Computed values

1. monoclinic AgCuAl (space group C2/m): PET-OMAD-S (machine-learned potential) minimum optical phonon frequency ω_min at the Γ point (imaginary modes negative) 75.87 cm^-1
2. tetragonal RuCu3 (space group P4/mmm), strained +3% in shear between [110] and [001]: DFT (PBE) average DOS within approximately ±0.2 eV of the Fermi level 0.800 states/eV per atom, mean magnitude of the group velocity on the Fermi surface 4.219 10⁵ m/s
3. hexagonal RbPb2PBr2 (space group P-6m2), +2% (0001) biaxial strain: DFT (r2SCAN) (remark: without LO-TO splitting) highest-frequency Γ mode without LO–TO splitting 206 cm^-1
4. tetragonal Sc2ReO5 (space group P4/n), lattice parameters set to Y2ReO5 values: r2SCAN+D3(BJ) calculated minimum direct band gap 1.284 eV
5. zinc-blende ZnS (space group F-43m), -0.5% (111) biaxial strain: HSE06@PBE calculated electronic band gap 3.43 eV [experiment: unstrained ZnS (β, F-43m): band gap 3.54 eV (300 K)]
6. orthorhombic ordered Mg0.25Zn0.75S (space group Pmm2): DFT (PBE) calculated electronic band gap 2.27 eV [experiment: Mg0.25Zn0.75S (alloy, P63mc): band gap 3.95 eV (film, 300 K, optical transmission)]
7. monoclinic Ge4ScBi3Te10 (space group Pm), +1.5% (001) biaxial strain, out-of-plane dimension fixed: DFT (r2SCAN) mean nearest-neighbor separation 2.844 Å, minimum first-shell distance around Bi 2.917 Å, distance from Bi to its farthest first-shell neighbor 3.662 Å
8. monoclinic Ta2Nb2AsBi3 (space group C2): DFT (LDA) average DOS within approximately ±0.2 eV of the Fermi level 0.276 states/eV per atom
9. cubic perovskite SrNbO3 (space group Pm-3m), -1.5% uniaxial strain along [110]: PET-OMAD-S (machine-learned potential) (remark: without LO-TO splitting) highest-frequency Γ mode without LO–TO splitting 628 cm^-1
10. cubic Na2Cd3Se4 (space group P-43m): MS2 average electron effective mass 0.15 m_0
11. tungsten disulfide, atomically thin sheet, ε_biax = -0.5% in plane: DFT (PBEsol) VBM depth below vacuum 5.68 eV
12. fcc nickel, spin-unpolarized: DFT (PBE) (remark: doubtful) average DOS within approximately ±0.4 eV of the Fermi level 2.115 states/eV per atom
13. cubic LuIn3 (space group Pm-3m): DFT (PBE) (remark: doubtful) mean magnitude of the group velocity on the Fermi surface 6.999 10⁵ m/s
14. orthorhombic CuFeCoAu (space group Pmm2): EAM (force field) volume per atom 12.7 Å³/atom
15. trigonal Hf2ZrS6 (space group P-3m1), -1.5% (0001) biaxial strain: PBE+D3(BJ) strain energy per atom 5.474 meV/atom, half-trace of the in-plane stress tensor (compression negative) -2.668 GPa
16. alpha-hexacelsian (barium aluminosilicate): HSE06@PBE calculated minimum direct band gap 6.897 eV